formula & symmetry & system & measured & theory & remark & result \\
\hline
BaZrO3 & I4/mcm & N substituting for O (site 2 of 2), 16.7% N & - & DFT (PBEsol) & doubtful & largest atomic spin magnetic moment 0.630 Bohr magnetons \\
ZnSiBi2 & I-42d & - & - & SevenNet-0 (machine-learned potential) & - & E_f 0.31 eV/atom \\
NiAs-type nickel bismuthide & - & (10-10) slab, 10.7 Å thick film & - & DFT (LDA) & doubtful: the k-mesh, or the interpolation on it, may be too coarse & DOS within ~0.2 eV of EF 0.705 states/eV per atom \\
TaNb2Cr3N6 & P31m & - & - & DFT (PBEsol) & - & cell volume per atom 11.4 Å^3/atom \\
zinc-blende ZnS & F-43m & (1 1 0) slab, 5.7 Å thick film & ionisation energy 7.5 eV ((110) face, photoemission) & DFT (PBE) & - & ionization potential 5.96 eV \\
chalcopyrite CuGaSe2 & I-42d & - & - & rev-vdW-DF2 & - & theoretical gap between the highest occupied and lowest unoccupied levels 0.099 eV \\
HfZrTi2N2 & Cmmm & neutral Ti self-interstitial, simulation box of 24 atoms & - & r2SCAN+D3(BJ) & - & DOS within ~0.4 eV of EF 0.539 states/eV per atom \\
ZrMoS4 & P-6m2 & - & - & PBE+D3(BJ) & - & DOS within ~0.4 eV of EF 0.194 states/eV per atom; polycrystalline shear modulus in the Voigt-Reuss-Hill approximation 23.77 GPa; Young's modulus E in the Hill approximation 61.96 GPa; C11 159.9 GPa; C12 70.87 GPa; C13 9.90 GPa \\
Hf3ZrS8 & P2/m & sheet, 2 layers & - & PBE+D3(BJ) & - & ionization potential 6.34 eV \\
NbMo3N4 & P-6m2 & neutral missing Mo atom (site 2 of 2), supercell size: 32 atoms, reference: pure elements & - & PET-OMat-S (machine-learned potential) & - & energy of formation 0.71 eV \\
GaAl5N6 & P3m1 & Ge on the Al site (site 3 of 5), 1 of 20 replaced & - & vdW-DF-C09 & doubtful: it includes the strain energy of another functional's geometry & substitutional energy 4.76 eV \\
InP (indium(III) phosphide) & - & thin (110)-oriented layer, about 8 Å thick, with gallium in place of the outermost indium & - & DFT (PBEsol) & - & WF 5.23 eV \\